Calculated properties

At the hybrid DFT (HSE06) level, As1 Ge1 Mg1 Sb1 (space group I212121, #24) shows a lattice constant a of 6.103 Å, a lattice constant b of 6.246 Å, a lattice constant c of 11.65 Å, a density of 4.392 g/cm³, a mean distance to the nearest neighbour of 2.552 Å and a mean distance from Sb to its 4 nearest neighbours of 2.702 Å. In the lab, K3SiTe3 (C2/m) shows a = 9.652, b = 13.621, c = 8.902 Å (on the paper's own axes). At the hybrid DFT (HSE06) level, K3SiTe3 (space group C2/m) shows a lattice constant a of 9.728 Å, a lattice constant b of 13.84 Å and a lattice constant c of 8.930 Å. According to DFT (PBEsol), Cu substituting for Fe in D019 Fe3Ga (space group P63/mmc) (1 in 18) has a lattice constant a of 5.093 Å, a lattice constant c of 4.120 Å, a mean distance from the doped site to its 12 nearest neighbours of 2.545 Å and a change in volume per atom of 0.308 %. At the DFT (r2SCAN) level, As-site Sb in wurtzite gallium(III) arsenide (space group P63mc, #186) (1 in 24) shows a lattice constant a of 4.006 Å, a lattice constant c of 6.609 Å, a mean distance from the doped site to its 4 nearest neighbours of 2.593 Å and a change in volume per atom of 1.034 %. At the DFT (r2SCAN) level, Al-site In in Al2 Ga1 Mg1 Zn1 (space group I4mm, #107) (1 in 10) shows a lattice constant a of 4.020 Å, a lattice constant c of 11.36 Å, a mean distance from the doped site to its 8 nearest neighbours of 2.798 Å and a change in volume per atom of 2.054 %. According to DFT (r2SCAN), Ca-site Y (next to 3 Ga, 7 In and 3 Pt) in ordered CaPtIn1.5Ga0.5 (space group Cm, #8) (1 in 8) has a lattice constant a of 10.45 Å, a lattice constant b of 4.398 Å, a lattice constant c of 7.549 Å, a mean distance from the doped site to its 13 nearest neighbours of 3.284 Å and a change in volume per atom of -0.400 %. According to DFT (r2SCAN), In1 O3 Sc1 (space group R3m, #160) has a lattice constant a of 3.437 Å, a lattice constant c of 18.94 Å, a density of 5.343 g/cm³, a mean distance to the nearest neighbour of 2.088 Å and a shortest distance between two atoms of 1.985 Å. At the DFT (PBEsol) level, Er1 Ge1 Sn1 (space group Cmcm, #63) shows a lattice constant a of 4.312 Å, a lattice constant b of 15.71 Å, a lattice constant c of 4.020 Å, a density of 8.745 g/cm³, a mean distance to the nearest neighbour of 2.871 Å and a shortest distance between two atoms of 2.647 Å. At the r²SCAN+D3(BJ) level, Pb substituting for Sn (site 2 of 2) in ZrTiSn2Se8 (space group P3m1) (1 in 6) shows a lattice constant a of 3.765 Å, a lattice constant c of 24.62 Å, a mean distance from the doped site to its 6 nearest neighbours of 2.776 Å and a change in volume per atom of 0.499 %. At the DFT (r2SCAN) level, Cd substituting for Tl in LuTlS2 (space group R-3m) (1 in 7) shows a lattice constant a of 3.920 Å, a lattice constant c of 22.42 Å, a mean distance from the doped site to its 6 nearest neighbours of 3.171 Å and a change in volume per atom of -0.967 %. At the DFT (r2SCAN) level, AlNbO4 (aluminium niobate) (space group P2, #3) shows a lattice constant a of 5.922 Å, a lattice constant b of 5.336 Å and a lattice constant c of 9.623 Å. According to r²SCAN+rVV10, In-site Co (3-fold site) in In3 Se4 (space group R-3m, #166) (1 in 12) has a lattice constant a of 3.976 Å, a lattice constant c of 38.04 Å, a mean distance from the doped site to its 3 nearest neighbours of 2.441 Å and a change in volume per atom of -1.550 %. At the DFT (r2SCAN) level, Mn substituting for Pt in L12 TiPt3 (space group Pm-3m) (1 in 24) shows a lattice constant a of 3.918 Å, a mean distance from the doped site to its 12 nearest neighbours of 2.753 Å and a change in volume per atom of -0.260 %. Experiment gives Br1 F3 Rb1 Sb1 (P-1) a density of 4.23 g/cm³ (triclinic, single crystal, measured density). At the hybrid DFT (HSE06) level, Br1 F3 Rb1 Sb1 (space group P-1, #2) shows a lattice constant a of 4.586 Å, a lattice constant b of 7.851 Å, a lattice constant c of 9.026 Å, a density of 4.002 g/cm³, a mean distance to the nearest neighbour of 2.294 Å and a shortest distance between two atoms of 1.950 Å. At the DFT (r2SCAN) level, In-site Zn in Ag1 Cu1 Ga1 In1 Se4 (space group I-4, #82) (1 in 4) shows a lattice constant a of 5.856 Å, a lattice constant c of 11.34 Å, a mean distance from the doped site to its 4 nearest neighbours of 2.475 Å and a change in volume per atom of -1.683 %. According to DFT (r2SCAN), As-site Li in As1 Cu3 S4 (space group P-43m, #215) (1 in 8) has a lattice constant a of 5.259 Å, a mean distance from the doped site to its 4 nearest neighbours of 2.397 Å and a change in volume per atom of -0.153 %. According to DFT (r2SCAN), Mn-site Cu (site 1 of 2) in Mn3 Rh1 Ti4 (space group Pmmm, #47) (1 in 12) (remark: doubtful) has a lattice constant a of 3.011 Å, a lattice constant b of 4.277 Å, a lattice constant c of 8.515 Å, a mean distance from the doped site to its 8 nearest neighbours of 2.620 Å and a change in volume per atom of -0.002 %. At the hybrid DFT (HSE06) level, P-site As (site 2 of 2) in ordered Rb0.5Na0.5MgP (space group P4mm, #99) (6.25% As) shows a lattice constant a of 4.375 Å and a mean distance from the doped site to its 4 nearest neighbours of 2.668 Å. According to DFT (r2SCAN), Ag-site Cd in Ag1 In1 Zr2 (space group P4/mmm, #123) (1 in 8) has a lattice constant a of 3.138 Å, a lattice constant c of 8.498 Å, a mean distance from the doped site to its 12 nearest neighbours of 3.071 Å and a change in volume per atom of 0.492 %. According to DFT (PBEsol), a (001)-oriented film of Ga1 O4 Ru1 (about 8 Å thick ({101} on the underlying tetragonal axes)) has a lattice constant a of 4.496 Å, a lattice constant b of 5.433 Å, a mean distance to the nearest neighbour of 1.859 Å and a height between the outermost atoms of 6.613 Å. At the DFT (r2SCAN) level, Si-site vanadium in ε-iron monosilicide (space group P213, #198) (1 in 16) (remark: doubtful: the cells may be in different spin or electronic states, so their differences needn't come from the stated change) shows a lattice constant a of 4.445 Å, a mean distance from the doped site to its 13 nearest neighbours of 2.541 Å and a change in volume per atom of 2.922 %. According to DFT (r2SCAN), Fe-site Ru in Al2 Fe3 Ge1 (space group P63/mmc, #194) (1 in 18) has a lattice constant a of 4.888 Å, a lattice constant c of 7.563 Å, a mean distance from the doped site to its 12 nearest neighbours of 2.639 Å and a change in volume per atom of 0.889 %. According to DFT (r2SCAN), In-site Ni (site 1 of 3) in In7 Te10 (space group R32, #155) (1 in 14) has a lattice constant a of 15.25 Å, a lattice constant c of 18.64 Å, a mean distance from the doped site to its 4 nearest neighbours of 2.528 Å and a change in volume per atom of -3.245 %. At the DFT (r2SCAN) level, Ca substituting for Ba (10-fold site) in Ba3Sn5 (space group Cmcm) (1 in 12) shows a lattice constant a of 11.06 Å, a lattice constant b of 9.066 Å, a lattice constant c of 11.18 Å, a mean distance from the doped site to its 10 nearest neighbours of 3.606 Å and a change in volume per atom of -1.526 %.